Simulation summary

In2PN (space group P-4m2), at p = 2 GPa
functional: WC
calculated energy band gap: 0.00 eV

chalcopyrite silver gallium disulfide, biaxial ε_∥ = +2%, (001) plane
functional: PBE+D3
calculated energy band gap: 1.05 eV
experiment: unstrained AgGaS2 (I-42d): band gap = 2.73 eV

MgNaSb (space group P4/nmm), biaxial ε_∥ = -3.6%, (001) plane
functional: PBE
calculated energy band gap: 0.87 eV

orthorhombic tridymite (silicon(IV) oxide) (space group C222_1), +2.4% (001) biaxial strain, out-of-plane dimension fixed
functional: PBE
calculated energy band gap: 5.45 eV
experiment: unstrained SiO2 (phase not stated): band gap = 9.1 eV (298 K)

Ba3B2As4 (space group P212121), at 2 GPa
functional: HSE06@PBE
calculated energy band gap: 1.69 eV

PdPtGeSi (space group Pmc2_1), in the PtNiGeSi lattice
functional: PBE
calculated energy band gap: 0.00 eV

Pb3Ge3WO12 (space group R3), biaxial ε_∥ = +1%, (0001) plane
functional: PBE0@PBE
calculated energy band gap: 5.69 eV

antiperovskite PbSr3O
functional: PBEsol
calculated energy band gap: 0.00 eV

CoAuAs (space group P-62m), at p = 7.5 GPa
functional: PW91
calculated energy band gap: 0.00 eV

body-centered cubic vanadium metal, at p = 5 GPa
functional: r2SCAN+rVV10
calculated energy band gap: 0.00 eV
experiment: V (Im-3m) at ambient pressure: band gap = 0 eV (a metal, no gap)

MoWSe4, ultrathin sheet
functional: optB88-vdW
calculated energy band gap: 1.44 eV

PbZnO2 (space group P4mm), +1.2% uniaxial strain along [110]
functional: HSE06@PBE
calculated energy band gap: 2.88 eV

Co2FeMn (space group P2/m), uniaxial strain ∥ [100]: +2%
functional: PBE
calculated energy band gap: 0.00 eV

Sn4ZrS8Se2 (space group P3m1)
functional: PBE+D3(BJ)
calculated energy band gap: 0.53 eV

TaK2SbO6 (space group P4/mmm)
functional: PBE0@PBE
calculated energy band gap: 3.01 eV

GaIn3P4 (space group I-43m)
functional: r²SCAN
calculated energy band gap: 0.00 eV
experiment: In0.75Ga0.25P (P63mc): band gap = 1.6 eV (nanostructure, 10 K, photoluminescence assigned to band-to-band emission)

rutile germanium(IV) oxide (space group P4_2/mnm)
functional: HSE06
calculated energy band gap: 3.03 eV
experiment: band gap = 4.68 eV (rutile, 10 K, optical absorption)

t-hafnium(IV) oxide, at p = 5 GPa
functional: GW (G0W0@PBE)
calculated energy band gap: 6.13 eV
experiment: HfO2 (monoclinic, P21/c) at ambient pressure: band gap = 5.7 eV

Sn4SSe3 (space group Pm)
functional: GW (G0W0@PBE)
calculated energy band gap: 0.90 eV
experiment: Sn4SSe3 (alloy, Pnma): band gap = 0.94 eV (300 K)

NiAgMn6 (space group P4/mmm)
functional: PBEsol
remark: doubtful
calculated energy band gap: 0.00 eV

magnesium tin nitride (space group R3m), in the MgGeN2 lattice
functional: PBE
calculated energy band gap: 0.17 eV
experiment: unstrained MgSnN2 (alloy, Fm-3m): band gap = 2.3 eV

SnPdAg (space group I4/mmm), in the AgAuSn lattice
functional: PBE
calculated energy band gap: 0.00 eV

Ti2Hf2C3N (space group R-3m), biaxial ε_∥ = -1%, (0001) plane
functional: PBEsol
calculated energy band gap: 0.00 eV

Ga2ZnIr2 (space group I4/mmm)
functional: PBE
calculated energy band gap: 0.00 eV